Simulation summary

* HfGeSi2O8 [Pmmm], at 20 GPa: revTPSS calculated energy band gap 2.01 eV
* KLaTi₂O₆ [Pmm2]: PBEsol+U calculated energy band gap 2.22 eV
* SnGeSi₄O₁₂ [C2], at 2 GPa: PBEsol calculated energy band gap 3.71 eV
* WMoCo₆ [P6̄m2]: PBE calculated energy band gap 0.00 eV
* titanium disulfide [P3̄m1], +2.25% uniaxial strain along [11-20], other dimensions held: LDA calculated energy band gap 0.00 eV [experiment: unstrained TiS2 (P-3m1): band gap 0.2 eV (approximate, degenerate semiconductor)]
* Mo3ReS5Se3 [P3m1], -1.2% uniaxial strain along [11-20]: rev-vdW-DF2 calculated energy band gap 0.00 eV
* ZrTiN₂ [Cm]: PBEsol calculated energy band gap 0.00 eV
* tin disulfide, ultrathin sheet, +0.75% biaxial strain in its plane: PBE calculated energy band gap 1.58 eV
* Al4Te2SeS [P3m1], +0.8% biaxial strain in the (0001) plane: PBE0@PBE calculated energy band gap 2.15 eV
* rubidium bromide [Pm3̄m], on the lattice of CsBr: GW (G0W0@LDA) calculated energy band gap 5.98 eV [experiment: unstrained RbBr (Fm-3m): band gap 7.5 eV (at an uncertain temperature)]
* ferroelectric LiNbO3 [R3c], started as R3c: r2SCAN calculated energy band gap 3.95 eV [experiment: optical gap 3.81 eV (powder, direct allowed Tauc fit, UV-Visible Tauc plot)]
* TiTaW [Imma]: PBEsol calculated energy band gap 0.00 eV
* In₃Ga₂AlAs₆ [C2]: HSEsol calculated energy band gap 0.87 eV
* MgZnCl₄ [C2/m], +1.6% biaxial strain in the (100) plane: HSE06@PBE calculated energy band gap 5.68 eV
* BaSrHfSnO₆ [F4̄3m]: HSE06 calculated energy band gap 5.86 eV
* In₃GaSbAs₃ [Pmm2], +2% biaxial strain in the (001) plane: PBEsol0 calculated energy band gap 0.69 eV
* LuAl5 [P6/mmm]: r2SCAN calculated energy band gap 0.00 eV
* carbon [Fd3̄m], +1% biaxial strain in the (001) plane: RPBE calculated energy band gap 3.80 eV [experiment: unstrained C (diamond, Fd-3m): band gap 5.5 eV (bulk)]
* Sc₄InN₅ [C2/m]: PW91 calculated energy band gap 0.75 eV
* cubic barium zirconate [Pm3̄m], on the lattice of PbZrO3: HSE06 calculated energy band gap 4.57 eV [experiment: unstrained BaZrO3 (cubic perovskite, Pm-3m): band gap 5.3 eV]
* Ba₂TiSnO₆ [P4/mmm], -1.5% biaxial strain in the (001) plane: HSE06 calculated energy band gap 3.34 eV
* RbKCl₂ [P4/mmm], -0.8% uniaxial strain along [001]: PBE+SOC calculated energy band gap 4.88 eV
* PtPdTeSe3 [Pc]: rev-vdW-DF2 calculated energy band gap 0.00 eV
* In₃GaSe₃S [P3m1], -0.5% biaxial strain in the (0001) plane: PBE0@PBE calculated energy band gap 1.83 eV